Al$_3$Mn in Pm$\bar{3}$m, cubic, (221) slab | DFT-r2SCAN | work function φ: 4.11 eV
Ba3MgTa2O9 in P-3m1 | DD-r2SCANH with spin-orbit coupling | calculated E$_{gap}$: 5.75 eV
MgTe in F$\bar{4}$3m, cubic | r2SCAN with the gap of HSE06, with independent particles | film extinction coefficient at 193 nm: 1.91 | film refractive index at 193 nm: 2.21
Y3Au7Si4 in Immm | DFT-r2SCAN | compression modulus: 126 GPa
Cd(H2PO2)2 in C2/c | r2SCAN+rVV10 | cell volume per atom: 11.7 Å³ per atom [measured: volume 12.05 Å³/atom (293 K, diffraction)]
Cu2CdSiS4 in Pmn21, bands: hse06, direction: fastest, kelvin: 300, field: 100, length: 50, alpha: 1.29 | ensemble Monte Carlo (on r2SCAN's valleys corrected by HSE06, with an input set by hand) (remark: with an input chosen by hand) | transient electron drift velocity averaged over the initial 50 nm at 100 kV/cm: 2.01 10⁷ cm/s | electron mobility parallel to the electric field (Monte Carlo): 500 cm²/Vs
Cr$_{10}$Fe$_5$Li$_3$O$_{24}$ in Cm, monoclinic | r2SCAN+U | max. atomic moment: 3.94 Bohr magnetons | μ_0M_s: 0.35 T | energy change from FM to the most stable non-FM ordering: -100 meV per magnetic atom
ZnGeTeO$_6$ in P312, trigonal | DFT-r2SCAN | lattice thermal conductivity κ$_a$ at 300 K from r2SCAN BTE calculations: 8.81 W/(m K) | κ$_L$ along b at 300 K (r2SCAN, phonon BTE): 8.81 W/(m K) | lattice thermal conductivity along the c axis at 300 K (BTE, r2SCAN): 5.38 W/(m K) | κ-weighted median phonon MFP (r2SCAN, BTE, 300 K): 26.4 nm | average lattice thermal conductivity κ$_L$ at 300 K without isotope scattering (Boltzmann transport equation, r2SCAN): 7.81 W/(m K) | τ$_{4ph}$⁻¹/τ$_{tot}$⁻¹ for heat-carrying modes (r2SCAN-BTE, T = 300 K): 14.1 %
Fe3Si in Fm-3m, (331) surface | DFT-r2SCAN | γ$_{surf}$: 2.30 J m⁻²
chalcopyrite SnCdP$_2$ | AMSET without the carriers' screening of phonons (r2SCAN's bands fitted to HSE06's, with spin-orbit coupling) | ratio of POP to total scattering rate for electrons in the pristine crystal at T = 300 K: 94 % | n-type power factor anisotropy at 300 K (AMSET, best-axis peak over worst-axis value at the same doping): 1.0 | peak n-type thermoelectric power factor S²σ at 300 K along the most favorable axis, from AMSET: 7.0 μW/(cm K²) | electrical conductivity at an electron concentration of 10¹⁹ cm⁻³ and 300 K (AMSET): 1082 S/cm | μ$_e$ (n = 10¹⁹ cm⁻³, 300 K, AMSET): 675 cm²/Vs
pseudowollastonite-type SrSiO$_3$, gap: HSE06, wavelength: 589, thickness: 500 | r2SCAN with independent particles and HSE06's gap | polarization anisotropy of the absorption onset: 0.25 eV | absorption coefficient at 589 nm: 0.00 per μm | theoretical maximum solar cell efficiency for a film 500 nm thick: 0.0 % | ε$_∞$ (IPA): 2.58 | constringence: 69.4
Sc$_4$P$_3$S in Cmmm, orthorhombic | r2SCAN+rVV10, from the optical spectrum | Drude plasma frequency: 4.14 eV
NaCrO(AsO4) in C2/c | r2SCANh | formation enthalpy: -1.85 eV/atom
T2-Al$_2$MgC$_2$ in P$\bar{3}$m1, trigonal, (0001) slab | r2SCAN+rVV10 | γ$_{surf}$: 1.53 J m⁻²
SnMgLi$_2$S$_4$ in I$\bar{4}$, tetragonal, temperature: 300, mass of: Li, mass: 112.4 | Boltzmann equation in r2SCAN, with Li's mass set to 112.4 | average lattice thermal conductivity at 300 K (BTE, r2SCAN) with the atomic mass of one element changed: 4.22 W/(m K) | phonon thermal conductivity κ$_{ph}$ in the highest-κ direction at 300 K, from the Boltzmann equation with r2SCAN and a modified mass for one element: 4.66 W/(m K) | lowest directional κ$_L$ at 300 K (r2SCAN, phonon BTE, mass of one element altered): 4.01 W/(m K) | ratio of maximum to minimum directional lattice thermal conductivity at 300 K from the Boltzmann transport equation with r2SCAN and an altered atomic mass for one element: 1.16 | orientationally averaged lattice thermal conductivity κ$_l$ at 300 K with monoisotopic elements and mass substitution on one species (Peierls–Boltzmann equation, r2SCAN): 4.41 W/(m K) | mean relative phonon linewidth at 300 K (BTE, r2SCAN, one element's mass changed): 1.78 %
CuGa2AsTe2 in I-4m2, (100) surface | DFT-r2SCAN | γ$_{surf}$: 0.52 J m⁻²
SnAs$_4$O$_{12}$ in Pbcn, orthorhombic, gap: HSE06, wavelength: 589, thickness: 500 | HSE06 (with r2SCAN's spin-orbit coupling added) | calculated band gap with SOC: 4.33 eV | calculated direct–fundamental bandgap difference ΔE$_g$ with spin-orbit coupling (SOC): 0.00 eV
InBiO$_2$ in P6$_3$/mmc, hexagonal | r2SCANh | cell volume per atom: 16.6 Å³ per atom
InBiSe in Pnma, orthorhombic | a fit to the RPA's screening (on r2SCAN's bands) | range-separation parameter: 1.16 Å⁻¹
Cd$_2$Mg$_2$Te$_3$Se in C2, monoclinic | r2SCAN+rVV10 with the gap of HSE06, with independent particles | film extinction coefficient at 633 nm: 0.00 | film refractive index at 633 nm: 2.60
FeAs4 in C2221 | DFT-r2SCAN | max. principal κ$_L$ (300 K, BTE, r2SCAN): 12.85 W/(m K)
Pt$_2$TlSe$_3$ in P$\bar{3}$m1, trigonal | DFT-HSE06 | phonon thermal conductivity in the direction of highest conductivity at 300 K from HSE06 Boltzmann transport calculations: 3.26 W/(m K)
Bi$_4$O$_7$ in P$\bar{1}$, triclinic | r2SCAN+rVV10 | highest AO figure of merit for longitudinal acoustic waves: 21.79 10⁻¹⁵ s³/kg | maximum Brillouin figure of merit n⁷p²/(ρv): 244 10⁻⁹ m² s/kg | pressure dependence of the mean index of refraction d⟨n⟩/dP: 4.12 10⁻³ per GPa | maximum stress-optic coefficient: 18.14 per TPa
LuScO3 in P63cm | r2SCAN, averaged at 300 K, over all directions | mean hole effective mass m$_h$*: 3.86 m0
Au$_3$GeP$_7$ in P2$_1$/m, monoclinic | DFT-r2SCAN | theoretical density: 7.14 g/cm3 | signed distance to the hull of all other phases (positive above): 23 meV atom⁻¹ | cohesive energy: 3.54 eV/atom | density of states at the Fermi level: 0.07 per eV per atom
Ga$_2$CuO$_4$ in I4$_1$/amd, tetragonal | r2SCAN+U | theoretical density: 6.20 g/cm3 | signed distance to the hull of all other phases (positive above): 51 meV atom⁻¹ [measured: Ga2CuO4 (spinel, Fd-3m): density 6.17 g/cm³ (X-ray density)]
HgSb$_2$ in I4$_1$22, tetragonal, (411) slab | r2SCAN+rVV10 | γ$_{surf}$: 0.39 J m⁻²
GaCa$_3$As$_3$ in Pnma, orthorhombic, (100) slab | DFT-r2SCAN | γ$_{surf}$: 0.53 J m⁻²
Hf$_2$CrO$_6$ in P$\bar{1}$, triclinic, temperature: 300, mass of: Hf, mass: 91.2 | Boltzmann equation in r2SCAN+U, with Hf's mass set to 91.2 (remark: without scattering by spins) | directionally averaged κ$_L$ at 300 K from the r2SCAN+U phonon BTE with one element's mass altered: 12.43 W/(m K) | lattice thermal conductivity along the most conductive direction at 300 K from the Boltzmann transport equation (r2SCAN+U, atomic mass of one element changed): 14.64 W/(m K) | smallest principal value of the lattice thermal conductivity tensor at 300 K from the Boltzmann transport equation with r²SCAN+U and a modified mass for one element: 9.70 W/(m K) | r²SCAN+U Boltzmann-transport phonon thermal conductivity anisotropy factor (maximum/minimum) at 300 K with one element's atomic mass altered: 1.51 | isotopically pure κ$_{lat}$ at 300 K (orientational average, phonon BTE, r²SCAN+U, mass substitution on one element): 12.46 W/(m K) | a-axis lattice thermal conductivity at 300 K (BTE, r2SCAN+U, atomic mass of one element modified): 14.37 W/(m K)
ZnCa$_2$Se$_2$S in Cmc2$_1$, orthorhombic | DFT-HSE06 | calculated E$_{gap}$: 3.15 eV
Ni$_2$Gd$_2$Cl in P$\bar{6}$m2, hexagonal | r2SCAN+rVV10 (remark: the magnetic order is undecided) | max. atomic moment: 7.16 Bohr magnetons | μ_0M_s: 1.65 T | magnitude of the spin polarisation P at the Fermi energy: 10 % | energy change from FM to the most stable non-FM ordering: 2 meV per magnetic atom
CuMg$_4$La in P$\bar{6}$2m, hexagonal | phonons alone in r2SCAN, at 300 K | r2SCAN electron mean free path at 300 K, including any spin-orbit correction: 5.2 nm | phonon contribution to the electrical resistivity at 300 K: 38.11 μΩ·cm